First-principles data

Compound & Symmetry & Case & Theory & Remark & Result & lab value \\
\hline
MnFeCo$_{3}$Ni$_{3}$ & P$\bar{4}$m2 & - & GGA-PBE & - & density of states within about 0.2 eV of the Fermi level 1.091 states/eV per atom; spin polarisation near the Fermi level -24.56 %; largest spin moment on one atom 2.896 μB & - \\
Na & Im-3m & - & PBE+D3(BJ) & - & density of states within about 0.2 eV of the Fermi level 0.441 states/eV per atom; mean Fermi velocity 10.88 10⁵ m/s; shear modulus (Hill average) 3.22 GPa; Young's modulus (Hill average) 8.61 GPa; elastic constant C11 10.01 GPa; elastic constant C12 8.22 GPa & shear modulus 2.53 GPa, Young's modulus 6.8 GPa (bcc, 298 K), C11 7.39 GPa (cubic, single crystal, 299 K), C12 6.3 GPa (single crystal, 298 K) \\
B2 RuAl & Pm-3m & at 5 GPa & LDA & - & density of states within about 0.2 eV of the Fermi level 0.728 states/eV per atom; mean Fermi velocity 5.975 10⁵ m/s & - \\
ScNbMnCo & P4mm & - & GGA-PBE & doubtful & density of states within about 0.2 eV of the Fermi level 0.436 states/eV per atom & - \\
RuTi & Pm$\bar{3}$m & in the RuAl lattice & r²SCAN & - & density of states within about 0.2 eV of the Fermi level 0.230 states/eV per atom; mean Fermi velocity 8.111 10⁵ m/s & - \\
CuScF$_{2}$Br$_{2}$ & P4mm & - & PBE+D3(BJ) & - & density of states within about 0.2 eV of the Fermi level 0.161 states/eV per atom & - \\
HfNb$_{2}$MoN$_{4}$ & Cm & [001] axis strained uniaxially by +0.75% & GGA-PBE & - & density of states within about 0.2 eV of the Fermi level 0.328 states/eV per atom; energy relative to the unstrained cell 0.782 meV/atom; uniaxial stress, positive in tension 3.245 GPa & - \\
W$_{2}$MoPd$_{3}$Si$_{3}$ & I4mm & in the W$_{2}$MoGe$_{3}$Si$_{3}$ lattice & GGA-PBEsol & - & density of states within about 0.2 eV of the Fermi level 0.892 states/eV per atom & - \\
Sn$_{2}$PbSi & P$\bar{4}$m2 & - & LDA & - & density of states within about 0.2 eV of the Fermi level 0.111 states/eV per atom; shear modulus (Hill average) 27.80 GPa; Young's modulus (Hill average) 70.26 GPa; elastic constant C11 90.87 GPa; elastic constant C12 22.92 GPa; elastic constant C13 35.49 GPa & - \\
Na$_{2}$GaBC$_{2}$ & P$\bar{6}$m2 & - & r²SCAN & - & density of states within about 0.2 eV of the Fermi level 0.121 states/eV per atom & - \\
Ge$_{3}$Sn$_{2}$C$_{3}$ & P3m1 & - & LDA & - & density of states within about 0.2 eV of the Fermi level 0.314 states/eV per atom & - \\
fcc Al & - & - & GGA-PBEsol & - & density of states within about 0.2 eV of the Fermi level 0.384 states/eV per atom; mean Fermi velocity 14.91 10⁵ m/s; shear modulus (Hill average) 35.55 GPa; Young's modulus (Hill average) 93.33 GPa; elastic constant C11 122.9 GPa; elastic constant C12 63.16 GPa & shear modulus 26 GPa (typical value), Young's modulus 72 GPa (fcc, 298 K), C11 107 GPa (fcc, single crystal), C12 60.41 GPa (single crystal, 298 K) \\
SrPtSb & P$\bar{6}$m2 & (0001) in-plane biaxial strain of -0.75% & GGA-PBE & - & density of states within about 0.2 eV of the Fermi level 0.509 states/eV per atom; mean Fermi velocity 6.012 10⁵ m/s; energy relative to the unstrained cell 1.813 meV/atom; mean in-plane stress, positive in tension -1.396 GPa & - \\
CoCu$_{2}$ & Fm$\bar{3}$m & - & GGA-PBEsol & - & density of states within about 0.2 eV of the Fermi level 1.707 states/eV per atom; spin polarisation near the Fermi level -78.21 %; largest spin moment on one atom 1.529 μB & - \\
B20 MnSi & P213 & +1.2% uniaxial strain along [110] & GGA-PBEsol & - & density of states within about 0.2 eV of the Fermi level 0.673 states/eV per atom; spin polarisation near the Fermi level -40.24 %; largest spin moment on one atom 0.989 μB; energy relative to the unstrained cell 1.758 meV/atom; uniaxial stress, positive in tension 4.382 GPa & unstrained MnSi (cubic B20, P213): ordered moment 0.4 μB (for Mn, 0 K) \\
Nb$_{4}$CN$_{2}$ & I4/mmm & - & PW91 & - & density of states within about 0.2 eV of the Fermi level 0.475 states/eV per atom & - \\
NiAs-type CrSb & P63/mmc & - & GGA-PBEsol & - & density of states within about 0.2 eV of the Fermi level 0.591 states/eV per atom; spin polarisation near the Fermi level 22.76 %; largest spin moment on one atom 2.562 μB & ordered moment 2.7 μB (B8_1 (NiAs type), for Cr, given as 2S, below Neel point, neutron diffraction) \\
RuCo3Si4 & R3 & - & GGA-PBE & - & density of states within about 0.2 eV of the Fermi level 0.562 states/eV per atom; spin polarisation near the Fermi level -48.98 %; largest spin moment on one atom 0.292 μB & - \\
WTiS2Se2 & P3m1 & - & GFN1-xTB (tight binding) & doubtful: it relaxed to a cell whose proportions differ from the given one's by over 8% & density of states within about 0.2 eV of the Fermi level 0.559 states/eV per atom & - \\
BiSbTe$_{3}$ & Immm & - & LDA & - & density of states within about 0.2 eV of the Fermi level 0.653 states/eV per atom & - \\
CoAl$_{3}$ & P4/mmm & +2.4% biaxial strain in (001), no Poisson relaxation & r2SCAN+rVV10 & - & density of states within about 0.2 eV of the Fermi level 0.447 states/eV per atom; mean Fermi velocity 5.774 10⁵ m/s; energy relative to the unstrained cell 15.11 meV/atom; mean in-plane stress, positive in tension 6.893 GPa & - \\
RuRh$_{2}$CoAl$_{4}$ & P4mm & (001) in-plane biaxial strain of -1.5% & r²SCAN & - & density of states within about 0.2 eV of the Fermi level 0.257 states/eV per atom; energy relative to the unstrained cell 7.472 meV/atom; mean in-plane stress, positive in tension -6.391 GPa & - \\
Fe$_{3}$SeO$_{6}$ & R3 & - & r²SCAN & - & density of states within about 0.2 eV of the Fermi level 0.862 states/eV per atom; spin polarisation near the Fermi level -12.58 %; largest spin moment on one atom 3.887 μB & - \\
Be & Fm$\bar{3}$m & - & AM05 & - & density of states within about 0.2 eV of the Fermi level 0.088 states/eV per atom & - \\